Compound, Space group, Case, Theory, Remark, Result, experiment
Hf3Pb3C4Ge2, Pmm2, -, PBEsol, -, volume 20.2 Å3/atom, -
Ni3Co2Ru2, "Cmmm, no. 65", -, PBEsol+DMFT, -, maximum PM-phase persistent d-shell moment 0.959 μ_B; largest unscreened (instantaneous) d-shell local moment 1.665 μ_B; quasiparticle mass enhancement factor m*/m_b 2.151, -
Nb3C4, Immm, on the lattice of Nb3B4, HSE06, -, calculated band gap 0.00 eV, -
NpSe, "Pm-3m, no. 221", -, HSE06, -, mean density of states in a window of roughly ±0.2 eV centred on E_F 1.289 states/eV per atom; spin polarization near the Fermi level 95.45 %; maximum atom-resolved spin moment 4.180 μ_B, NpSe (Fm-3m): ordered moment 1.3 μB (for Np)
Sr2PdLiAs2, P-6m2, -, r2SCAN, -, ΔH_f -1.14 eV/atom, -
HfGaNaTe4, "Cm, no. 8", -, HSE06, -, calculated smallest direct gap 0.868 eV, -
ordered CdS0.4Se0.6, "I4/mmm, no. 139", -2.4% [001] uniaxial strain, PBEsol, -, volume 21.1 Å3/atom, -
Ni4GeSi3, P4mm, -, r2SCAN, -, volume 11.8 Å3/atom, -
Cr4V9, "R-3m, no. 166", -, PBEsol, -, calculated band gap 0.00 eV, -
ordered V3Al0.5Ga0.5, "P-4m2, no. 115", "biaxial ε_∥ = -1%, (001) plane", PBEsol, -, volume 13.3 Å3/atom, -
Ti2MgHfSb2, "I4mm, no. 107", in the unit cell of HfMgTi2Bi2, revTPSS, "doubtful: the average over energy may be far from the value at the Fermi level itself, and can even change the other way", mean density of states in a window of roughly ±0.2 eV centred on E_F 0.848 states/eV per atom, -
MoWNbSe6, "P3m1, no. 156", -, GFN1-xTB (tight binding), doubtful: it relaxed to a cell whose proportions differ from the given one's by over 8%, mean density of states in a window of roughly ±0.2 eV centred on E_F 0.532 states/eV per atom; Voigt–Reuss–Hill shear modulus 28.25 GPa; VRH Young's modulus 72.39 GPa; C11 134.7 GPa; C12 31.05 GPa; C13 19.08 GPa, -